C6H8N2O2 in P21/c
functional: r2SCAN+D3(BJ)
volume: 8 A^3/atom
experimental value: volume 9.13 Å³/atom (100 K, diffraction)

A15 trichromium silicide, (001) plane strained biaxially by +2%
functional: r2SCAN-L
volume: 12 A^3/atom
experimental value: unstrained Cr3Si (Pm-3n): volume 11.81 Å³/atom (diffraction)